Computed values

Formula	Space group	System	Functional	Remark	Result	measured
SnFe₃Ge	R3m	-1.5% biaxial strain in the (0001) plane	DFT (PBE)	-	unit-cell edge length a 5.106 Å; unit-cell parameter c 19.49 Å; theoretical density 8.128 g/cm3; average nearest-neighbor distance 2.532 Å; shortest Sn nearest-neighbour distance 2.562 Å; d_max from Sn to its first coordination shell 2.782 Å	-
MoWN₂	Pmm2	-1% biaxial strain in the (100) plane	LDA (VWN)	-	DOS near EF (about ±0.2 eV) 0.524 states/eV per atom	-
WIn₈SSe₆	P3m1	-	rVV10	-	mean atomic volume 29.4 Å3/atom	-
Cd₄As₂S	P3m1	-1% biaxial strain in the (0001) plane	DFT (PBEsol)	-	unit-cell edge length a 4.408 Å; unit-cell parameter c 11.72 Å; theoretical density 5.317 g/cm3; average nearest-neighbor distance 2.510 Å; shortest As nearest-neighbour distance 2.465 Å; d_max from As to its first coordination shell 2.897 Å	-
MoWS₄	-	nanosheet, on the lattice of WMoSe4	DFT (PBEsol)	without LO-TO splitting	highest Γ-point phonon frequency 438 cm-1	-
AuPd₆Fe	P4/mmm	-	MACE-MPA-0 (machine-learned potential)	-	K0 156 GPa	-
BiVTe3	-	sheet, on the lattice of BiSbTe3	r²SCAN+D3(BJ)	-	net magnetic moment μ 0.40 μB/atom	-
HfZn₂SiO₆	R3	-	MACE-MPA-0 (machine-learned potential)	without LO-TO splitting	highest Γ-point phonon frequency 672 cm-1	-
Ge4STe3	Pm	+2.25% biaxial strain in the (001) plane	HSE06@PBE	-	theoretical Eg (direct) 0.780 eV	-
Eu₂STe	P4/mmm	-	MACE-MPA-0 (machine-learned potential)	-	K0 42 GPa	-
InGaSb2	P3m1	at 1.5 GPa	DFT (PBE)	-	mean atomic volume 32.5 Å3/atom	-
Ca3CoO4F	I4/mcm	-	DFT (r2SCAN)	-	highest spin magnetic moment among all atomic sites 2.900 μB	-
Bi₂O₂Se	I4/mmm	-	PET-MAD-S 1.6 (machine-learned potential)	-	mean atomic volume 18.6 Å3/atom	volume = 18.49 Å³/atom (diffraction)
AlGaLu₂O₆	Cm	-	DFT (PBE)	-	enthalpy of formation -2.92 eV per atom	-
NiNaKF₄	Fmm2	at 7.5 GPa	DFT (PBE)	-	d_max from Ni to its first coordination shell 2.036 Å; ΔV/V0 -10.49 %	-
Al₄PSb₂As	Pmm2	at 8 GPa	DFT (PBE)	-	minimum optical phonon frequency ω_min at the Γ point (imaginary modes negative) 55.78 cm-1	-
InSc₂YN₄	R3̄m	+2% biaxial strain in the (10-10) plane	DFT (PBEsol)	doubtful	electron band mass 0.37 m_0	-
WS₂	-	nanosheet, +6% uniaxial strain along a shortest lattice vector	DFT (LDA)	-	DOS near EF (about ±0.2 eV) 0.366 states/eV per atom	-
AlN	Fm3̄m	-	DFT (PBE)	-	mean atomic volume 8.5 Å3/atom	AlN (P63mc): volume = 10.43 Å³/atom (diffraction)
YMoSe3	P3m1	+1.5% uniaxial strain along [11-20], other dimensions held	PBE+D3(BJ)	-	net magnetic moment μ 0.26 μB/atom	-
Cd₂SrAs₂	P3̄m1	-2.4% biaxial strain in the (0001) plane	PET-MAD-S 1.6 (machine-learned potential)	-	mean atomic volume 25.0 Å3/atom	-
Ni₆FeMn	P4/mmm	-	AM05	-	net magnetic moment μ 1.20 μB/atom	-
BiSbS₃	R3m	-	r²SCAN0	-	theoretical bandgap energy 1.54 eV	-
NbW3	Cmmm	-	DFT (PBEsol)	-	DOS near EF (about ±0.2 eV) 0.407 states/eV per atom; average Fermi velocity 7.498 10⁵ m/s	-
PbGeSeS₃	P1	on the lattice of SnGeSeS3	DFT (PBEsol)	-	average nearest-neighbor distance 2.295 Å; mean distance between the lead site and the 4 closest atoms 2.553 Å	-
InBNAs	Cm	-	PBE+D3(BJ)	-	enthalpy of formation 0.40 eV per atom	-
NbKO₃	P4mm	+2.4% uniaxial strain along [100]	PBEsol+D3(BJ)	-	mean atomic volume 12.7 Å3/atom	unstrained NbKO3 (P4mm): volume = 12.98 Å³/atom (diffraction)
Ni₂CoRuSi₈	P2/m	-	DFT (LDA)	-	DOS near EF (about ±0.4 eV) 0.257 states/eV per atom	-
MoTiZr₂Se₈	P2/m	-4.5% uniaxial strain along [010]	PBE+D3(BJ)	-	elastic strain energy 15.53 meV/atom; stress along the uniaxial loading direction (positive for tension) -5.377 GPa	-
AlGaInP₃	P3m1	on the lattice of InGaAlAs3	PET-OMat-S (machine-learned potential)	-	elastic modulus C44 33.55 GPa; Poisson's ratio νH in the Hill approximation 0.137; polycrystalline longitudinal sound velocity 5.117 km/s; transverse elastic wave velocity in the polycrystal 3.320 km/s; Debye temperature derived from elastic moduli 367.8 K	-
AlGaIn₄As₆	P3m1	-	DFT (PBEsol)	-	minimum optical phonon frequency ω_min at the Γ point (imaginary modes negative) 28.84 cm-1	-
Hf2ZrTiO8	P-4m2	+1.6% biaxial strain in the (001) plane	PET-OMAD-S (machine-learned potential)	-	elastic strain energy 5.805 meV/atom; direction-averaged in-plane stress σip (positive for tension) 4.356 GPa	-